Computed values

Formula	Symmetry	System	measured	Functional	Remark	Result
AgIrF7	Pnma	gap: own, wavelength: 589, thickness: 500	-	r2SCAN with independent particles and r2SCAN0's gap, at 589 nm	-	refractive index at 589 nm, if that lies below the direct gap 2.07; birefringence at 589 nm, if that lies below the direct gap 0.522
MgZn4S5	I-4	-	-	r2SCAN+rVV10	-	formation energy -1.1 eV/atom
Ba2Au3Zn	Imm2	-	-	r2SCAN+rVV10	-	net magnetic moment 0.0 μB/atom
In₄Se₃S	Cm	temperature: 300	-	r2SCAN+rVV10	-	lattice thermal conductivity in its best direction at 300 K by the Boltzmann equation in r2SCAN 10.52 W/(m K); mean lattice thermal conductivity with one isotope of each element at 300 K by the Boltzmann equation in r2SCAN 7.17 W/(m K); share of the heat-carrying phonons' scattering that is by four-phonon collisions at 300 K by the Boltzmann equation in r2SCAN 15.3 %; free path beyond which half of the heat is carried at 300 K by the Boltzmann equation in r2SCAN 88.1 nm; lattice thermal conductivity along a at 300 K by the Boltzmann equation in r2SCAN 1.62 W/(m K); lattice thermal conductivity along b at 300 K by the Boltzmann equation in r2SCAN 10.52 W/(m K)
MgTi₂O₄	R3m	pH: 7	-	a Pourbaix diagram (r2SCAN, with tabulated energies of ions and oxides)	-	driving force to decompose in water at pH 7 and 1.23 V 0.64 eV per atom; share of its atoms other than O and H that dissolve or leave as gas at pH 7 and 1.23 V 33 %; volume of the solids with oxygen that it turns into at pH 7 and 1.23 V, over its own 0.8
MgAs₂	C2/m	-	-	r2SCAN+rVV10	-	ratio of the second-greatest to the greatest of the three principal plasma energies 0.41; share of sunlight that a flat surface absorbs 40 %; transmittance of daylight through a film 200 nm thick 0.00 %; plasmonic quality −ε1/ε2 at 555 nm 0.00; reflectance at 555 nm 60 %; contrast of the reflectance between polarisations at 555 nm 51 points
Ga2SiS	I-42d	-	-	MPB, on r2SCAN with the gap of HSE06	-	least pitch of two waveguides at 1550 nm 1125 nm
Pr₃SbTe₂	Immm	-	-	GGA-PBEsol	-	volume 32 Å³/atom
TiAsTe	Immm	-	-	r2SCAN+D4	-	shear modulus 72 GPa; Young's modulus 172 GPa
L10 PdPt	P4/mmm	-	-	r2SCAN+rVV10	-	density 16.83 g/cm³; energy above competing phases 7 meV/atom; cohesive energy 5.32 eV/atom; states at Fermi level 1.65 per eV per atom
Sr₂CuF₆	Cmce	-	-	Boltzmann equation in the hybrid HSE06	without scattering by spins	ratio of the best direction's lattice thermal conductivity to the worst's at 300 K by the Boltzmann equation in HSE06 1.10; lattice thermal conductivity in its worst direction at 300 K by the Boltzmann equation in HSE06 2.43 W/(m K); mean lattice thermal conductivity in HSE06 at 300 K 2.54 W/(m K)
CaAl₂Se₄	Cccm	-	-	r2SCAN+rVV10	-	density 3.90 g/cm³; energy above competing phases 6 meV/atom; cohesive energy 4.32 eV/atom
HfTe₂	P-3m1	-	-	optB86b-vdW	-	calculated band gap 0.0 eV
Sc2Cu2Zn15	R-3m	-	-	r²SCAN	-	density 7.15 g/cm³; energy above competing phases 21 meV/atom; cohesive energy 2.19 eV/atom; states at Fermi level 0.36 per eV per atom
Mg₃TcN₄	Pmn2₁	-	-	r²SCAN	-	bulk modulus 127 GPa
Ag₃Pb₂Cl₇(11-2)	Cm	-	-	r2SCAN+rVV10	-	surface energy 0.4 J/m2
dolomite (CaMg(CO₃)₂)	-	temperature: 300	thermal conductivity 4.3 W/(m K) (dolomite, single crystal, along c, 298 K)	HSE	-	lattice thermal conductivity along c at 300 K by the Boltzmann equation in HSE06 6.18 W/(m K)
LuTiTaO₆	P2₁/c	-	-	Boltzmann equation in the hybrid HSE06	-	share of the lattice thermal conductivity that is tunnelling between modes at 300 K by the Boltzmann equation in HSE06 17.21 %; ratio of the best direction's lattice thermal conductivity to the worst's at 300 K by the Boltzmann equation in HSE06 1.67; lattice thermal conductivity in its worst direction at 300 K by the Boltzmann equation in HSE06 2.39 W/(m K); mean width of the phonons, as a share of their frequency, at 300 K by the Boltzmann equation in HSE06 2.12 %; mean lattice thermal conductivity in HSE06 at 300 K 3.02 W/(m K)
BaCuTe2	P4/nmm	(111) surface	-	r²SCAN	-	surface energy 0.3 J/m2
Li₂Sm₂Si₃	Cmcm	-	-	DFT-LDA	-	reflectance at 58.4 nm by TDDFT 0.70 %; reflectance at 30.4 nm by TDDFT 0.71 %; depth of absorption at 58.4 nm by TDDFT 40.6 nm; depth of absorption at 30.4 nm by TDDFT 35.5 nm
Ga₂Al₂GeO₈	C2/m	temperature: 300, grain: 20, mass of: Ga, mass: 27.0	-	Boltzmann equation in r2SCAN, with Ga's mass set to 27	-	mean lattice thermal conductivity at 300 K by the Boltzmann equation in r2SCAN, with one element's mass changed 23.95 W/(m K); lattice thermal conductivity in its best direction at 300 K by the Boltzmann equation in r2SCAN, with one element's mass changed 35.62 W/(m K); lattice thermal conductivity in its worst direction at 300 K by the Boltzmann equation in r2SCAN, with one element's mass changed 14.85 W/(m K); ratio of the best direction's lattice thermal conductivity to the worst's at 300 K by the Boltzmann equation in r2SCAN, with one element's mass changed 2.40; mean lattice thermal conductivity with one isotope of each element at 300 K by the Boltzmann equation in r2SCAN, with one element's mass changed 24.33 W/(m K); mean width of the phonons, as a share of their frequency, at 300 K by the Boltzmann equation in r2SCAN, with one element's mass changed 0.91 %
Li₆MgPd₁₂	R-3	-	-	r2SCAN+rVV10, from the optical spectrum	-	plasma energy of the free electrons 2.49 eV
YZr2Sn	Fm-3m	-	-	r2SCAN+rVV10	-	volume 23 Å³/atom
RaCu(PO₄)F	P2₁2₁2₁	-	-	r2SCAN+U	-	free path beyond which half of the heat is carried at 300 K by the Boltzmann equation in r2SCAN+U 33.5 nm; share of the heat-carrying phonons' scattering that is by four-phonon collisions at 300 K by the Boltzmann equation in r2SCAN+U 9.8 %
Y₄Zr₃O₁₂	P-1	gap: HSE06, wavelength: 589, thickness: 500	-	an independent-particle absorption spectrum (r2SCAN, shifted to HSE06's gap)	-	calculated height of the onset of absorption above the band gap 0.18 eV; refractive index at 589 nm 2.02; birefringence at 589 nm 0.047
Mg3SeS2	P-3m1	temperature: 900, bands: hse06, carriers: holes, doping: 19	-	strained cells' stresses (r2SCAN)	-	longitudinal modulus, as AMSET was given it 147 GPa
La4HgTe3	Pm-3m	-	-	r2SCAN+rVV10	-	volume 34 Å³/atom
Na₃CoO₃	P-1	-	-	r²SCAN	-	shear modulus 29 GPa; Young's modulus 73 GPa
BaLu₂O₄	Cmcm	-	-	PBE0	-	static dielectric constant 19
Th₇Te₁₂	P-6	-	-	r2SCAN+rVV10	-	volume 31 Å³/atom
Ba₂MgGe₂O₇	P-42₁m	-	-	HSE	-	calculated band gap 5.5 eV
Ag2PbSeS2	Cmc21	(110) surface	-	r2SCAN+rVV10	-	ionization energy 5.2 eV